cubic La2O3 (Ia-3) was studied in HSE06 hybrid DFT, where its calculated least direct gap equals 5.12 eV, its density equals 5.93 g/cm³ and its energy above competing phases equals -484 meV/atom. Experimentally, La2O3 (Ia-3) has a density of 5.898 g/cm³ (cubic). Experimentally, La2O3 (C-form, Ia-3) has an optical gap of 5.6 eV (film, onset of strong absorption, UV absorption edge).

Ca3Lu4O9 (C2/m) was studied in HSE06 hybrid DFT, where its calculated least direct gap equals 5.06 eV.

CdSnO3 (R3c) was studied in HSE06 hybrid DFT, where its calculated least direct gap equals 2.50 eV, its calculated band gap with spin-orbit coupling equals 2.49 eV, its density equals 7.51 g/cm³ and its energy above competing phases equals 31 meV/atom. Experiment gives CdSnO3 (Pnma) a band gap of 3.0 eV (powder). Experiment gives CdSnO3 (perovskite type, Pnma) a density of 7.615 g/cm³ (X-ray cell volume).

BaSrO2 (P4/mmm) was studied in HSE06 hybrid DFT, where its calculated least direct gap equals 3.59 eV, its calculated band gap with spin-orbit coupling equals 3.45 eV, its density equals 5.54 g/cm³ and its energy above competing phases equals 49 meV/atom.

Within HSE06 hybrid DFT, ordered In0.75Ga0.25P (I-42m) is found to have a calculated least direct gap of 1.61 eV, a calculated band gap with spin-orbit coupling of 1.58 eV, a density of 4.61 g/cm³ and an energy above competing phases of 12 meV/atom. Experiment gives In0.75Ga0.25P (P63mc) a band gap of 1.6 eV (nanostructure, 10 K, photoluminescence assigned to band-to-band emission).

Within HSE06 hybrid DFT, LiSr2Zn2GaN4 (Cm) is found to have a calculated least direct gap of 2.15 eV and a calculated band gap with spin-orbit coupling of 2.15 eV.

Within HSE06 hybrid DFT, beta-SrCN2 is found to have a calculated least direct gap of 5.42 eV.

Within HSE06 hybrid DFT, Nd2Si3O9 (P63/mcm) (remark: 4f levels left out) is found to have a calculated least direct gap of 6.39 eV.

Within HSE06 hybrid DFT, LiSr2Mg2AlN4 (P21/c) is found to have a calculated least direct gap of 3.13 eV and a calculated band gap with spin-orbit coupling of 3.13 eV.

Within HSE06 hybrid DFT, Sr3In4Se5 (P-3m1) is found to have a calculated least direct gap of 1.36 eV and a calculated band gap with spin-orbit coupling of 1.20 eV.

LiAuGa2O4 (P-3m1) was studied in r2SCAN meta-GGA, where its calculated least direct gap equals 2.42 eV.

Within HSE06 hybrid DFT, Gd6O(CO3)6(OH)4 (P3) is found to have a calculated least direct gap of 5.85 eV.

Within HSE06 hybrid DFT, Al3BO6 (Pnma) is found to have a calculated least direct gap of 7.73 eV.

ordered Mg0.8Cd0.2Te (I-4) was studied in HSE06 hybrid DFT, where its calculated least direct gap equals 2.95 eV.

Within HSE06 hybrid DFT, 6H-SiC (P63mc) is found to have a calculated least direct gap of 4.12 eV. Measurements on SiC (cubic, F-43m) find a smallest direct gap of 6.0 eV (300 K).

Within HSE06 hybrid DFT, Ca3Ga3TaSi2O14 (P321) is found to have a calculated least direct gap of 5.99 eV, a density of 4.60 g/cm³ and an energy above competing phases of -6 meV/atom. Experimentally, it has a density of 4.63 g/cm³ (langasite type, single crystal, 298 K).